Calculated properties

Crystal, Space group, Case, Theory, Remark, Result, lab value
digallium trisulfide (Ga2S3), "Cmc21, orthorhombic", T/K = 300, r²SCAN+rVV10, -, lattice thermal conductivity (a) 3.5 W/(m K); lattice thermal conductivity (b) 0.98 W/(m K); lattice thermal conductivity (c) 4.3 W/(m K), -
NbVO4, C2, -, r²SCAN+U, without LO-TO splitting, highest zone-center phonon 609 cm-1, -
BaLaON, Pca21, -, DFT-r2SCAN, -, refractive indices for light polarised (along a) 2.249; refractive indices for light polarised (along b) 2.185; refractive indices for light polarised (along c) 2.235, -
InTa3O9, "P21/m, monoclinic", hole-type charge carriers, HSE06 + spin-orbit coupling, -, highest power factor over relaxation time (300 K) 22 ×10¹⁰ W/(m K² s); highest power factor over relaxation time (600 K) 30 ×10¹⁰ W/(m K² s); highest power factor over relaxation time (900 K) 30 ×10¹⁰ W/(m K² s), -
Ag2HgGeSe3S, "Cm, monoclinic", conduction electrons, r²SCAN + spin-orbit coupling, "The undoped crystal's own electrons and holes change the coefficient by 10 μV/K or more up to 10¹⁸ per cm³ at 600 K and up to 10¹⁹ at 900 K, and the second set's often at heavier doping and lower temperature too. Those values hang on the gap, and on giving electrons and holes the same relaxation time. r2SCAN usually makes a gap too narrow. HSE06 gives these bands a gap of 0.82 eV", Seebeck coefficient at 600 K (doping 1e+18 per cm³) -235 μV/K; Seebeck coefficient at 600 K (doping 1e+19 per cm³) -140 μV/K; Seebeck coefficient at 600 K (doping 1e+20 per cm³) -58 μV/K, -
TiGeO4, I-4m2, electrons, HSE06 + spin-orbit coupling, -, Seebeck coefficient at 900 K (doping 1e+18 per cm³) -708 μV/K; Seebeck coefficient at 900 K (doping 1e+19 per cm³) -510 μV/K; Seebeck coefficient at 900 K (doping 1e+20 per cm³) -312 μV/K; Seebeck coefficient at 900 K (doping 1e+21 per cm³) -120 μV/K, -
Al2CS, P-4m2, electrons, r²SCAN + spin-orbit coupling, "The undoped crystal's own electrons and holes change the coefficient by 10 μV/K or more up to 10¹⁸ per cm³ at 900 K, and the second set's often at heavier doping and lower temperature too. Those values hang on the gap, and on giving electrons and holes the same relaxation time. r2SCAN usually makes a gap too narrow. HSE06 gives these bands a gap of 1.18 eV", Seebeck coefficient at 300 K (doping 1e+18 per cm³) -329 μV/K; Seebeck coefficient at 300 K (doping 1e+19 per cm³) -148 μV/K; Seebeck coefficient at 300 K (doping 1e+20 per cm³) -40 μV/K, -
barium phosphinate (Ba(H2PO2)2), "Ccce, orthorhombic", hole-type charge carriers, HSE06 + spin-orbit coupling, -, Seebeck coefficient at 900 K (doping 1e+18 per cm³) 735 μV/K; Seebeck coefficient at 900 K (doping 1e+19 per cm³) 536 μV/K; Seebeck coefficient at 900 K (doping 1e+20 per cm³) 339 μV/K; Seebeck coefficient at 900 K (doping 1e+21 per cm³) 152 μV/K, -
Ba3Er4O9, "R32, rhombohedral", -, DFT-r2SCAN, 4f levels left out, calculated band gap 3.86 eV, -
tetragonal CsAuBr3 perovskite, -, T/K = 300, r²SCAN+rVV10, -, lattice thermal conductivity (a) 0.39 W/(m K); lattice thermal conductivity (b) 0.39 W/(m K); lattice thermal conductivity (c) 0.32 W/(m K), -
vanadium(II) sulfide (VS), "Cmcm, orthorhombic", -, DFT-r2SCAN, -, mean phonon frequency (V) 202 cm-1; mean phonon frequency (S) 285 cm-1, -
Bi6SeO12, "R-3, rhombohedral", T/K = 300, DFT-r2SCAN, -, median free path (heat carriers) 12 nm; median speed (heat carriers) 1.9 km/s; median lifetime (heat carriers) 5.7 ps, -
Cu2HgSiTe2Se2, C2, at 300 K, r²SCAN+rVV10, -, lattice thermal conductivity 1.5 W/(m K); isotopically pure lattice thermal conductivity 1.5 W/(m K); lattice thermal conductivity in 100 nm grains 0.94 W/(m K); lattice thermal diffusivity 0.97 mm²/s; isochoric heat capacity 1.58 MJ/(m³ K); heat capacity weighted anharmonic linewidth percent of frequency 3.2, -
WOF3, "P212121, orthorhombic", T/K = 300, r²SCAN+U, -, frequency below which heat is carried (50%) 39 cm-1; frequency below which heat is carried (90%) 312 cm-1, -
ordered Ba0.2Ca0.8Se, "C2/m, monoclinic", T/K = 600, r²SCAN+rVV10, -, median free path (heat carriers) 14 nm; median speed (heat carriers) 2.3 km/s; median lifetime (heat carriers) 5.7 ps, -
kesterite CZGeS, "I-4, tetragonal", -, DFT-r2SCAN, -, strongest infrared line 359 cm-1; strongest infrared line's intensity 486 km/mol; total infrared intensity 1706 km/mol; highest polar longitudinal frequency 387 cm-1, -
dinitrogen tetraoxide (N2O4), "P-1, triclinic", -, r²SCAN+rVV10, -, volume 12.4 Å³/atom, "N2O4 (P21/c): volume = 13.54 Å³/atom (228 K, diffraction)"
Cu(IO3)2·2H2O, P21/c, at 300 K, r²SCAN+rVV10, -, frequency below which heat is carried in 100 nm grains (50%) 54 cm-1; frequency below which heat is carried in 100 nm grains (90%) 159 cm-1, -
Cu2HgSnSe2S2, "Fmm2, orthorhombic", -, DFT-r2SCAN, -, mean phonon frequency (Cu) 111 cm-1; mean phonon frequency (Hg) 57 cm-1; mean phonon frequency (Sn) 137 cm-1; mean phonon frequency (Se) 152 cm-1; mean phonon frequency (S) 247 cm-1, -
CrVO4-type TiPO4, Cmcm, at 600 K, r²SCAN+U, -, lattice thermal conductivity (a) 10 W/(m K); lattice thermal conductivity (b) 7.3 W/(m K); lattice thermal conductivity (c) 7.5 W/(m K), -
MgGa2SiN4, "I-42m, tetragonal", -, DFT-r2SCAN, -, rms displacement along one axis at 298 K (Mg) 0.068 Å; rms displacement along one axis at 298 K (Ga) 0.058 Å; rms displacement along one axis at 298 K (Si) 0.053 Å; rms displacement along one axis at 298 K (N) 0.062 Å, -
AgI, F-43m, -, r²SCAN and r²SCAN+rVV10, -, static dielectric constant 6.3, static permittivity = 10 (sphalerite)
BaSrYSbO6, "F-43m, cubic", -, DFT-r2SCAN, has imaginary modes; without LO-TO splitting, highest zone-center phonon 788 cm-1, -
InB5O8(OH)2, C2, holes, r²SCAN + spin-orbit coupling, "The holes are so heavy that they may hop rather than move in bands, which the calculation assumes", Seebeck coefficient at 300 K (doping 1e+18 per cm³) 789 μV/K; Seebeck coefficient at 300 K (doping 1e+19 per cm³) 591 μV/K; Seebeck coefficient at 300 K (doping 1e+20 per cm³) 393 μV/K; Seebeck coefficient at 300 K (doping 1e+21 per cm³) 195 μV/K, -